Calculated properties

AgInBr2I2 (space group P2/m)
functional: MACE-MPA-0+D3(BJ) (machine-learned potential)
shear modulus (Hill average): 8.27 GPa
Young's modulus (Hill average): 21.52 GPa
Poisson's ratio (Hill average): 0.301

ZrVCN (space group P4/mmm)
functional: PET-MAD-S 1.6 (machine-learned potential)
shear modulus (Hill average): 149.7 GPa
Young's modulus (Hill average): 376.9 GPa
elastic constant C11: 413.6 GPa
elastic constant C12: 203.8 GPa
elastic constant C13: 114.1 GPa
elastic constant C33: 669.6 GPa

moissanite-6H (SiC), started as P63mc
functional: DFT (PBE)
shear modulus (Hill average): 184.4 GPa
Young's modulus (Hill average): 429.8 GPa
elastic constant C11: 482.7 GPa
elastic constant C12: 106.8 GPa
elastic constant C13: 53.88 GPa
measured: shear modulus = 183 GPa (α (mainly 6H), ceramic, pressureless sintered with B, residual graphite, density 3.163 g/cm3, ultrasonic wave speeds), Young's modulus = 450 GPa (6H, approximate value), C11 = 500 GPa (6H, single crystal, 298 K, mixed polytype specimen, predominantly 6H), C12 = 95 GPa (6H, single crystal), C13 = 52 GPa (6H)

GaAlSb2 (space group R3m)
functional: DFT (PBEsol)
shear modulus (Hill average): 29.24 GPa
Young's modulus (Hill average): 73.33 GPa
elastic constant C11: 93.36 GPa
elastic constant C12: 29.35 GPa
elastic constant C13: 25.88 GPa
elastic constant C33: 97.78 GPa

Ca2TiSiO6 (space group P4/mmm)
functional: SevenNet-l3i5+D3(BJ) (machine-learned potential)
shear modulus (Hill average): 119.3 GPa
Young's modulus (Hill average): 301.5 GPa
elastic constant C11: 388.1 GPa
elastic constant C12: 101.4 GPa
elastic constant C13: 152.6 GPa
elastic constant C33: 322.1 GPa
measured: Ca2TiSiO6 (Fm-3m): shear modulus = 109 GPa (ultrasonic interferometry)

NaSbO3 (space group P4/mbm)
functional: DFT (PBEsol)
shear modulus (Hill average): 102.9 GPa
Young's modulus (Hill average): 250.9 GPa
elastic constant C11: 237.2 GPa
elastic constant C12: 110.3 GPa
elastic constant C13: 65.59 GPa
elastic constant C33: 396.1 GPa

SnTe (space group P63/mmc), started as NiAs type
functional: PET-OMAD-S (machine-learned potential)
shear modulus (Hill average): 11.99 GPa
Young's modulus (Hill average): 32.52 GPa
energy relative to the rocksalt structure: 60.74 meV/atom
Poisson's ratio (Hill average): 0.356
longitudinal speed of sound in a polycrystal: 2.882 km/s
transverse speed of sound in a polycrystal: 1.361 km/s
measured: SnTe (Fm-3m): shear modulus = 20.8 GPa (isotropic average of measured elastic constants), Young's modulus = 51.2 GPa (ultrasonic pulse echo), Poisson's ratio = 0.267 (isotropic average of measured elastic constants), longitudinal speed of sound = 3.005 km/s, transverse speed of sound = 1838 m/s, or 1.838 km/s

Sc2PCl3 (space group P4/mmm), on the lattice of Sc2PBr3
functional: MACE-MPA-0 (machine-learned potential)
shear modulus (Hill average): 30.05 GPa
Young's modulus (Hill average): 72.22 GPa
elastic constant C11: 86.69 GPa
elastic constant C12: 25.50 GPa
elastic constant C13: 0.66 GPa
elastic constant C33: 137.7 GPa

Al8C3Ge3 (space group C2/m)
functional: PET-OMat-S (machine-learned potential)
shear modulus (Hill average): 31.27 GPa
Young's modulus (Hill average): 83.78 GPa
Poisson's ratio (Hill average): 0.340
longitudinal speed of sound in a polycrystal: 6.130 km/s
transverse speed of sound in a polycrystal: 3.022 km/s
elastic Debye temperature: 398.6 K

Cu2ScGaO4 (space group P-3m1)
functional: MACE-MPA-0 (machine-learned potential)
shear modulus (Hill average): 45.51 GPa
Young's modulus (Hill average): 122.3 GPa
elastic constant C11: 184.9 GPa
elastic constant C12: 76.50 GPa
elastic constant C13: 89.39 GPa
elastic constant C33: 347.1 GPa

Pd4SiGe3 (space group Pm)
functional: PET-OMat-S (machine-learned potential)
shear modulus (Hill average): 44.32 GPa
Young's modulus (Hill average): 119.1 GPa

ScGaN2 (space group P4/mmm)
functional: DFT (PBEsol)
shear modulus (Hill average): 142.6 GPa
Young's modulus (Hill average): 348.1 GPa
elastic constant C11: 430.7 GPa
elastic constant C12: 69.11 GPa
elastic constant C13: 132.5 GPa
elastic constant C33: 342.0 GPa

rocksalt GeS
functional: SevenNet-0 (machine-learned potential)
shear modulus (Hill average): 26.77 GPa
Young's modulus (Hill average): 69.11 GPa
elastic constant C11: 167.6 GPa
elastic constant C12: -1.14 GPa
elastic constant C44: 9.19 GPa
Poisson's ratio (Hill average): 0.291

Ge2SSe (space group R-3m)
functional: DFT (LDA)
shear modulus (Hill average): 54.34 GPa
Young's modulus (Hill average): 130.4 GPa
elastic constant C11: 140.8 GPa
elastic constant C12: 29.19 GPa
elastic constant C13: 47.87 GPa
elastic constant C33: 120.3 GPa

Fe5Co3Pt2 (space group R-3m)
functional: EAM (force field)
shear modulus (Hill average): 78.06 GPa
Young's modulus (Hill average): 210.1 GPa
elastic constant C11: 370.7 GPa
elastic constant C12: 172.3 GPa
elastic constant C13: 139.9 GPa
elastic constant C33: 397.6 GPa

Sr10Ge3Si3 (space group F222)
functional: PET-OMAD-S (machine-learned potential)
shear modulus (Hill average): 16.07 GPa
Young's modulus (Hill average): 39.60 GPa

Pb2AlTaO6 (space group P4/mmm)
functional: MACE-MPA-0 (machine-learned potential)
shear modulus (Hill average): 96.08 GPa
Young's modulus (Hill average): 242.5 GPa
elastic constant C11: 304.3 GPa
elastic constant C12: 106.0 GPa
elastic constant C13: 115.6 GPa
elastic constant C33: 249.4 GPa

In5NP2As2 (space group R3m)
functional: MACE-MPA-0 (machine-learned potential)
shear modulus (Hill average): 24.10 GPa
Young's modulus (Hill average): 64.43 GPa
elastic constant C11: 102.6 GPa
elastic constant C12: 49.08 GPa
elastic constant C13: 42.52 GPa
elastic constant C33: 119.5 GPa

Rb2Cs2PCl (space group R-3m)
functional: PET-OMat-S (machine-learned potential)
shear modulus (Hill average): 4.78 GPa
Young's modulus (Hill average): 12.24 GPa
elastic constant C11: 18.04 GPa
elastic constant C12: 7.59 GPa
elastic constant C13: 5.95 GPa
elastic constant C33: 11.53 GPa

cubic BAs
functional: PET-MAD-S 1.6 (machine-learned potential)
shear modulus (Hill average): 119.6 GPa
Young's modulus (Hill average): 274.2 GPa
elastic constant C11: 251.7 GPa
elastic constant C12: 67.85 GPa
elastic constant C44: 142.7 GPa
Poisson's ratio (Hill average): 0.146
measured: shear modulus = 128 GPa (cubic), Young's modulus = 388 GPa (cubic, single crystal), C11 = 291 GPa (single crystal, 295 K, picosecond interferometry), C12 = 79.5 GPa (zinc blende, single crystal, from C11 and literature bulk modulus), C44 = 149 GPa (zinc blende, single crystal, 300 K, picosecond ultrasonics with literature bulk modulus), Poisson's ratio = 0.22 (cubic)

TbIrSi2 (space group Immm)
functional: PET-OMat-S (machine-learned potential)
shear modulus (Hill average): 69.49 GPa
Young's modulus (Hill average): 178.7 GPa
Poisson's ratio (Hill average): 0.286
longitudinal speed of sound in a polycrystal: 4.958 km/s
transverse speed of sound in a polycrystal: 2.716 km/s
elastic Debye temperature: 344.3 K

Zn4SSe2Te (space group Pm)
functional: PET-OMat-S+D3(BJ) (machine-learned potential)
shear modulus (Hill average): 26.00 GPa
Young's modulus (Hill average): 68.35 GPa

L12 PdCu3 (space group Pm-3m)
functional: PET-MAD-S 1.6 (machine-learned potential)
shear modulus (Hill average): 54.51 GPa
Young's modulus (Hill average): 144.4 GPa
elastic constant C11: 177.2 GPa
elastic constant C12: 117.1 GPa
elastic constant C44: 81.11 GPa
Poisson's ratio (Hill average): 0.325

Fe7Ni (space group Cmmm)
functional: EAM (force field)
shear modulus (Hill average): 72.75 GPa
Young's modulus (Hill average): 190.3 GPa
Poisson's ratio (Hill average): 0.308
longitudinal speed of sound in a polycrystal: 5.733 km/s
transverse speed of sound in a polycrystal: 3.022 km/s
elastic Debye temperature: 442.9 K

NaLaSn2O6 (space group Pmm2)
functional: MACE-MPA-0 (machine-learned potential)
shear modulus (Hill average): 71.43 GPa
Young's modulus (Hill average): 184.0 GPa
Poisson's ratio (Hill average): 0.288
longitudinal speed of sound in a polycrystal: 6.306 km/s
transverse speed of sound in a polycrystal: 3.439 km/s
elastic Debye temperature: 478.2 K

SnSi4C5 (space group I-4m2)
functional: MACE-MPA-0 (machine-learned potential)
shear modulus (Hill average): 122.8 GPa
Young's modulus (Hill average): 304.5 GPa
elastic constant C11: 404.9 GPa
elastic constant C12: 29.42 GPa
elastic constant C13: 145.4 GPa
elastic constant C33: 306.9 GPa

MgZnO2 (space group Pmn2_1)
functional: DFT (r2SCAN)
shear modulus (Hill average): 46.57 GPa
Young's modulus (Hill average): 125.5 GPa

NaCl-type LaAs
functional: PET-OMAD-S (machine-learned potential)
shear modulus (Hill average): 18.14 GPa
Young's modulus (Hill average): 50.40 GPa
elastic constant C11: 157.6 GPa
elastic constant C12: 34.45 GPa
elastic constant C44: 5.36 GPa

Na2PrTe2F (space group Cmmm)
functional: SevenNet-0 (machine-learned potential)
shear modulus (Hill average): 15.20 GPa
Young's modulus (Hill average): 38.86 GPa
Poisson's ratio (Hill average): 0.278
longitudinal speed of sound in a polycrystal: 3.519 km/s
transverse speed of sound in a polycrystal: 1.951 km/s
elastic Debye temperature: 203.9 K

PtPdSi2 (space group Pmn2_1)
functional: MACE-MPA-0 (machine-learned potential)
shear modulus (Hill average): 64.81 GPa
Young's modulus (Hill average): 172.0 GPa
Poisson's ratio (Hill average): 0.327
longitudinal speed of sound in a polycrystal: 5.037 km/s
transverse speed of sound in a polycrystal: 2.555 km/s
elastic Debye temperature: 346.0 K

InBAs2 (space group P-4m2)
functional: DFT (r2SCAN)
shear modulus (Hill average): 48.97 GPa
Young's modulus (Hill average): 122.8 GPa
elastic constant C11: 151.3 GPa
elastic constant C12: 30.27 GPa
elastic constant C13: 56.58 GPa
elastic constant C33: 165.9 GPa

Mn2ZrTiO6 (space group R3)
functional: SevenNet-0 (machine-learned potential)
remark: not the ground state
shear modulus (Hill average): 42.93 GPa
Young's modulus (Hill average): 116.3 GPa
elastic constant C11: 213.7 GPa
elastic constant C12: 126.0 GPa
elastic constant C13: 89.54 GPa
elastic constant C33: 178.6 GPa